| compound | space group | system | theory | remark | work function Φ [eV] | expt. |
|---|---|---|---|---|---|---|
| IrSi (iridium monosilicide) | #14 | (010) surface, film thickness 6.8 Å | r²SCAN+SOC | - | 4.85 | IrSi (Pnma): work function 5.08 eV (photoemission in UHV) |
| Ti2Ni2Al(100) slab | #127 | film thickness 10.1 Å | HSE06 | - | 3.84 | - |
| CaAs2(001) slab | #62 | film thickness 15.5 Å | r²SCAN+D3(BJ)+SOC | - | 3.47 | - |
| IrBiS | Pca21 | (100) surface, 12.3 Å film | PBEsol | - | 4.57 | - |
| BaAgSi(001) slab | #198 | film thickness 6.8 Å | TASK | - | 3.00 | - |
| LaAuCu2 | - | (11-20) film, about 9 Å thick (on the ordered crystal's own axes) | PBEsol | - | 3.78 | - |
| AgInTiS3 | - | slab model of the (010) surface, ca. 8 Å thick, in the ordered crystal's own setting, outermost In sites occupied by Hg | HSE06 | doubtful: this k-mesh is coarse for a metal | 5.07 | - |
| CaScSe2(11-20) slab | #166 | film thickness 7.9 Å | r²SCAN | - | 2.66 | - |
| Sc5ZrRh6 | Cmmm | (010) surface, 20.2 Å film | PBEsol | - | 3.97 | - |
| VHfNbC3(11-20) slab | #156 | film thickness 7.8 Å | r²SCAN | - | 3.62 | - |
| Ta2WMn | P4/mmm | (110) surface, 4.4 Å film | PBEsol | - | 4.59 | - |
| Ti2Pd2Ag | - | slab model of the (100) surface, ca. 15 Å thick, in the ordered crystal's own setting, outermost Pd sites occupied by Au | HISS | doubtful | 3.79 | - |